Computed values

Sc2Te (I4/mmm) / r²SCAN (remark: without LO-TO splitting) / highest zone-center phonon frequency: 287 cm-1
Hf₂TiNbGe₂ (P-4m2) / PET-OMat-S (machine-learned potential) (remark: without LO-TO splitting) / highest zone-center phonon frequency: 321 cm-1
ordered Ti₃In₀.₅Ga₀.₅ (P-6m2) / HSE06 (remark: without LO-TO splitting) / highest zone-center phonon frequency: 294 cm-1
barium metaplumbate (R3m) / PBEsol (remark: doubtful; without LO-TO splitting) / highest zone-center phonon frequency: 568 cm-1
AlCu₃ (Pmmm) / r²SCAN (remark: without LO-TO splitting) / highest zone-center phonon frequency: 303 cm-1
MgCu₂SiSTe₃ (Cm) / MACE-MPA-0 (machine-learned potential) (remark: without LO-TO splitting) / highest zone-center phonon frequency: 381 cm-1
rubidium hexafluoroantimonate (Fm-3m) / PBEsol (remark: without LO-TO splitting) / highest zone-center phonon frequency: 639 cm-1
InAl2P2As (I-4m2) / PET-OMat-S (machine-learned potential) (remark: without LO-TO splitting) / highest zone-center phonon frequency: 412 cm-1
Ag₂GeSTe₂ (P3m1) / PBEsol (remark: without LO-TO splitting) / highest zone-center phonon frequency: 200 cm-1
cubic gallium nitride, +3% biaxial strain in the (110) plane / PBEsol (remark: without LO-TO splitting) / highest zone-center phonon frequency: 516 cm-1; vs observed: unstrained GaN (F-43m): highest zone-centre phonon = 552 cm⁻¹
Rh₂GaGe (Fm-3m), on the lattice of Co2GaGe / PBEsol (remark: without LO-TO splitting) / highest zone-center phonon frequency: 265 cm-1
Tl2HgSiSe4 (I-42m), +3% biaxial strain in the (100) plane / PBEsol (remark: without LO-TO splitting) / highest zone-center phonon frequency: 384 cm-1
CdAlSiN₃ (P2₁) / HSEsol (remark: without LO-TO splitting) / highest zone-center phonon frequency: 929 cm-1
Hf₂N₂Se (P6₃/mmc) / PBEsol (remark: without LO-TO splitting) / highest zone-center phonon frequency: 633 cm-1
AgGa₇ (Fm-3m) / PBEsol (remark: without LO-TO splitting) / highest zone-center phonon frequency: 163 cm-1
SrLi₂O₂ (I4₁/amd) / LDA+U (remark: without LO-TO splitting) / highest zone-center phonon frequency: 777 cm-1